Task: estimate the LDA result for orthorhombic Cd₅SSe₂Te₂ (Imm2, no. 44).
Answer: atomic volume 29.1 Å³ per atom

Task: estimate the GFN1-xTB (tight binding) result for monoclinic W₄S₅Se₃ (Pm, no. 6) (+0.5% (001) biaxial strain).
Answer: atomic volume 17.8 Å³ per atom

Q: What does LAK give for orthorhombic TiNbSi₂ (titanium niobium silicide) (Cmmm, no. 65) (-1.2% (001) biaxial strain)?
A: The atomic volume is 15.4 Å³ per atom.

Q: What does PBEsol give for rhombohedral AuSbSSe (R3m, no. 160) (at 4 GPa)?
A: The atomic volume is 25.3 Å³ per atom.

Q: What does r²SCAN give for monoclinic Ti₄GeSi₇ (C2, no. 5)?
A: The atomic volume is 14.2 Å³ per atom.

Measurements on YNi2Si2 (I4/mmm) find a volume of 14.97 Å³/atom (diffraction).
Task: estimate the PBEsol result for YNi2Si2 (I4/mmm).
Answer: atomic volume 14.6 Å³ per atom

Q: What does RPBE give for rhombohedral IrAl₅ intermetallic (R-3c, no. 167) (-0.8% (0001) biaxial strain)?
A: The atomic volume is 15.2 Å³ per atom.

Q: What does GFN1-xTB (tight binding) give for monoclinic InGa₃O₆ (indium gallium oxide) (Cm, no. 8)?
A: The atomic volume is 11.9 Å³ per atom.

Q: What does PBE give for trigonal Ga₃AlN₄ (gallium aluminum nitride) (P3m1, no. 156) (+1% (0001) biaxial strain)?
A: The atomic volume is 12.0 Å³ per atom.

Task: estimate the MACE-MPA-0 (machine-learned potential) result for orthorhombic SnGe (tin germanide) (Imm2, no. 44) (uniaxial [010] strain of -2%).
Answer: atomic volume 28.8 Å³ per atom

Q: What does r²SCAN give for trigonal GeTi₃O₈ (P312, no. 149) (remark: doubtful: the cells may differ in a second way, such as a distortion that only some of them made, so their differences needn't come from the stated change)?
A: The atomic volume is 22.8 Å³ per atom.

Task: estimate the PBE result for Cr3PtN (Pm-3m) (no spin).
Answer: atomic volume 11.3 Å³ per atom

Task: estimate the PBE+U result for Sr5V4O15 (P-3m1).
Answer: atomic volume 12.3 Å³ per atom

Q: What does r²SCAN give for orthorhombic WMo intermetallic (Cmme, no. 67) (-1.6% (001) biaxial strain)?
A: The atomic volume is 15.5 Å³ per atom.

Task: estimate the PBE result for CdHgSe2 (P3m1).
Answer: atomic volume 30.4 Å³ per atom

Task: estimate the RPBE+D3+U result for tetragonal Mg₂CdZnSe₄ (magnesium cadmium zinc selenide) (P4mm, no. 99).
Answer: atomic volume 21.0 Å³ per atom

Task: estimate the PET-OMat-S (machine-learned potential) result for LaAgO2 (P-6m2).
Answer: atomic volume 18.4 Å³ per atom

Task: estimate the PET-OMat-S+D3(BJ) (machine-learned potential) result for Al2Ga2AsPSb2 (Pm).
Answer: atomic volume 25.1 Å³ per atom

Q: What does SevenNet-0 (machine-learned potential) give for CoPtNi (P3m1)?
A: The atomic volume is 12.7 Å³ per atom.

Task: estimate the PBEsol result for trigonal BiSbTe (P3m1, no. 156) (uniaxial [1-100] strain of +4.5%).
Answer: atomic volume 32.6 Å³ per atom

Task: estimate the r²SCAN result for W5Mo2C7 (Cm) (+3.6% uniaxial strain along [001]).
Answer: atomic volume 10.6 Å³ per atom

Q: What does PET-OMat-S (machine-learned potential) give for monoclinic Co₂GeSi (P2₁/m, no. 11)?
A: The atomic volume is 12.5 Å³ per atom.

Q: What does rigid-ion Morse (force field) give for rhombohedral Mg₂GeSnO₆ (R3, no. 146)?
A: The atomic volume is 10.7 Å³ per atom.

Q: What does PBEsol give for PbZn2SSe2 (P-3m1)?
A: The atomic volume is 20.4 Å³ per atom.

In the lab, unstrained NaBr (Fm-3m) shows a volume of 26.65 Å³/atom (305 K, diffraction).
Q: What does r2SCAN+D3(BJ) give for rock-salt NaBr (Fm-3m) (-1.5% biaxial strain in the (111) plane)?
A: The atomic volume is 25.2 Å³ per atom.

Task: estimate the PBEsol result for triclinic Sc₃Al₂InN₆ (scandium aluminum indium nitride) (P1, no. 1) (atomic ordering with Cm symmetry).
Answer: atomic volume 10.5 Å³ per atom

Experiment gives Bi (R-3m) at ambient pressure a volume of 35.38 Å³/atom (diffraction).
Q: What does r²SCAN give for simple cubic bismuth (Pm-3m, no. 221) (at 0.5 GPa)?
A: The atomic volume is 34.2 Å³ per atom.

Q: What does LDA give for monoclinic PdCrO₂ (palladium chromium oxide) (C2/m, no. 12) (uniaxial [010] strain of -1.5%)?
A: The atomic volume is 10.3 Å³ per atom.

Q: What does rigid-ion Morse (force field) give for orthorhombic Si₂GeO₆ (C222, no. 21) (+2% (001) biaxial strain)?
A: The atomic volume is 15.1 Å³ per atom.

Task: estimate the PBE result for monoclinic Mg₃Be₃Zn₂S₈ (magnesium beryllium zinc sulfide) (C2/m, no. 12) (at 8 GPa).
Answer: atomic volume 14.5 Å³ per atom

Q: What does MACE-MPA-0 (machine-learned potential) give for trigonal Al₃As₂Sb (P3m1, no. 156)?
A: The atomic volume is 25.2 Å³ per atom.

Task: estimate the PBEsol result for Zr4PtZn (C2/m) (+3% uniaxial strain along [100]).
Answer: atomic volume 19.7 Å³ per atom